{"formula": "SiO2 (silicon dioxide)", "sg": "Ima2", "case": "+0.75% uniaxial strain along [100]", "xc": "HSE06@PBE", "calculated Eg^dir [eV]": 7.695, "lab value": "unstrained SiO2 (P42/mnm): optical gap = 8.75 eV (single crystal, 290 K, optical absorption threshold)"}
{"formula": "Ru2Pd2GeSi3", "sg": "Pm", "xc": "GGA-PBEsol", "average Ru-site bond length (10 nearest neighbors) [Å]": 2.646}
{"formula": "Cu2O", "sg": "Pn-3m", "case": "+1.5% shear strain between [001] and [110]", "xc": "PET-OMat-S (machine-learned potential)", "E(ε) − E(0) [meV/atom]": 0.005, "shear stress component [GPa]": 0.044}
{"formula": "MgSiN2 (magnesium silicon nitride)", "sg": "P-6m2", "case": "on the lattice of MgGeN2", "xc": "r²SCAN+D3(BJ)", "remark": "doubtful", "electronic density of states near the Fermi level (within about 0.2 eV) [states/eV per atom]": 0.011}
{"formula": "TaN (tantalum mononitride)", "sg": "P6_3/mmc", "xc": "GGA-PBE", "electronic density of states near the Fermi level (within about 0.2 eV) [states/eV per atom]": 0.171, "average Fermi velocity [10⁵ m/s]": 4.097}
{"formula": "LiZnPS4 (lithium zinc thiophosphate)", "sg": "I-4", "xc": "PET-MAD-S 1.6 (machine-learned potential)", "average volume per atom [A^3/atom]": 21.4, "lab value": "volume = 20.96 Å³/atom (diffraction)"}
{"formula": "ScGaO3", "sg": "C2/m", "xc": "GGA-PBE", "remark": "doubtful", "directional harmonic mean hole mass ⟨1/mh*⟩⁻¹ [m₀]": 2.093}
{"formula": "Sr2TiNbO6", "sg": "P4/mmm", "case": "+3% biaxial strain in the (001) plane, other dimensions held", "xc": "WC", "electronic density of states near the Fermi level (within about 0.2 eV) [states/eV per atom]": 0.230}
{"formula": "LiNiP", "sg": "Pnma", "xc": "GGA-PBE", "electronic density of states near the Fermi level (within about 0.4 eV) [states/eV per atom]": 0.437}
{"formula": "body-centered tetragonal indium", "xc": "PBE+SOC", "electronic density of states near the Fermi level (within about 0.2 eV) [states/eV per atom]": 0.436, "average Fermi velocity [10⁵ m/s]": 15.06}
{"formula": "Lu2Ru3Fe3Si4", "sg": "P2/m", "case": "on the lattice of La2Ru3Fe3Si4", "xc": "revPBE+U", "electronic density of states near the Fermi level (within about 0.4 eV) [states/eV per atom]": 0.772, "spin polarization around the Fermi energy [%]": -39.39, "largest atomic spin magnetic moment [Bohr magnetons]": 1.625}
{"formula": "HfV", "sg": "P-6m2", "xc": "MACE-MPA-0 (machine-learned potential)", "remark": "without LO-TO splitting", "highest Γ-point phonon frequency [cm^-1]": 96}
{"formula": "KCoP2O7", "sg": "P-1", "xc": "PBE+U", "average volume per atom [A^3/atom]": 13.4}
{"formula": "wurtzite CdSe", "sg": "P63mc", "xc": "GGA-PBE", "shear modulus (VRH average) [GPa]": 14.90, "VRH Young's modulus [GPa]": 40.30, "elastic stiffness coefficient c11 [GPa]": 66.51, "elastic stiffness coefficient c12 [GPa]": 37.94, "elastic stiffness coefficient c13 [GPa]": 31.17, "lab value": "shear modulus = 15.29 GPa (polycrystal, 295 K, from pulse-echo speeds of sound), Young's modulus = 50 GPa, C11 = 70.46 GPa (hexagonal, single crystal, 298 K), C12 = 45.2 GPa (hexagonal, single crystal, constant electric field), C13 = 39.3 GPa (single crystal, 298 K)"}
{"formula": "B2 AuZn", "sg": "Pm-3m", "xc": "vdW-DF-cx", "electronic density of states near the Fermi level (within about 0.2 eV) [states/eV per atom]": 0.228, "average Fermi velocity [10⁵ m/s]": 15.09}
{"formula": "Mg4CGe", "sg": "P4/mmm", "xc": "GGA-PBEsol", "mass density [g cm⁻³]": 2.913, "mean nearest-neighbor separation [Å]": 2.515, "a [Å]": 4.154, "lattice parameter c [Å]": 6.006, "average C-site bond length (8 nearest neighbors) [Å]": 2.489}